Calculated properties

Ga₂MgN₄Zr (space group P-3m1) by r2SCAN+rVV10 -> mean atomic volume 12 Å^3/atom
Li₂O₆S₂ (space group R-3) by r2SCAN -> mean atomic volume 15 Å^3/atom
Li₄MoO₁₂Tc₂ (space group Pnma) by r2SCAN -> mean atomic volume 12 Å^3/atom
BaNa₂SnTe₄ (space group I-42m) by r2SCAN -> mean atomic volume 34 Å^3/atom
PReZr (space group Pnma) by r2SCAN -> mean atomic volume 16 Å^3/atom
Tl2AgScI6 (space group Fm-3m) by r2SCAN -> mean atomic volume 40 Å^3/atom
rhenium oxide trichloride (space group P4₂/mnm) by r2SCAN -> mean atomic volume 22 Å^3/atom
Ba2VO(PO4)2·H2O (space group Cm) by r2SCAN+U -> mean atomic volume 13 Å^3/atom
LiMn2Ti3O8 (space group R3m) by r2SCAN -> mean atomic volume 11 Å^3/atom
HSQ (space group I2₁3) by PBE -> mean atomic volume 23 Å^3/atom; vs expt.: H2Si2O3 (R-3): volume = 13.20 Å³/atom (diffraction)
scandium sesquisulfide (space group Immm) by r2SCAN+rVV10 -> mean atomic volume 21 Å^3/atom
sodium metaborate (space group R-3c) by PBEsol -> mean atomic volume 11 Å^3/atom; vs expt.: volume = 11.08 Å³/atom (diffraction)
Cu₃H₆Ir (space group R-3m) by r2SCAN -> mean atomic volume 10 Å^3/atom
AgCl₄Hg (space group P2₁/c) by r2SCAN+rVV10 -> mean atomic volume 25 Å^3/atom
Ac₈Co₇O₂₄Te (space group R-3) by r2SCAN+U -> mean atomic volume 13 Å^3/atom
Ba3Ti2Tc2O11 (space group Pm) by r2SCAN+U -> mean atomic volume 13 Å^3/atom
Au₂Cl₄Pd (space group P-1) by r2SCAN+rVV10 -> mean atomic volume 23 Å^3/atom
F₃Pb (space group Cmme) by r2SCAN+rVV10 -> mean atomic volume 14 Å^3/atom
IrTa₆W₂ (space group R-3) by r2SCAN -> mean atomic volume 17 Å^3/atom
TiFeP (space group Pnma) by r2SCAN+rVV10 -> mean atomic volume 12 Å^3/atom
F₆HfTl₂ (space group P-3m1) by HSE06 -> mean atomic volume 19 Å^3/atom
Bi₂PbTe₄ (space group R3m) by r2SCAN+rVV10 -> mean atomic volume 35 Å^3/atom
Al₂LiMg₃Y₃ (space group P-62m) by PBE -> mean atomic volume 24 Å^3/atom
Al₃Mo₂Si (space group C2) by PBE -> mean atomic volume 15 Å^3/atom
PbS₃Ta (space group Pma2) by r2SCAN+rVV10 -> mean atomic volume 23 Å^3/atom
LaMgAg2 (space group Fm-3m) by PBE -> mean atomic volume 24 Å^3/atom
Al₄NiScSi₂ (space group R-3m) by r2SCAN -> mean atomic volume 17 Å^3/atom
sodium metaaluminate (space group P6₃/mmc) by r2SCAN -> mean atomic volume 9 Å^3/atom
As₁₀Fe₄O₂₂Pb (space group P-1) by r2SCAN+U+rVV10 -> mean atomic volume 15 Å^3/atom; vs expt.: volume = 15.02 Å³/atom (diffraction)
Co₂F₁₅Sc₃ (space group P2/m) by r2SCAN+U -> mean atomic volume 16 Å^3/atom
KFe2P2 (space group I4/mmm) by PBE -> mean atomic volume 18 Å^3/atom
Ni₄Si₂Ta (space group P4₂/mnm) by r2SCAN -> mean atomic volume 12 Å^3/atom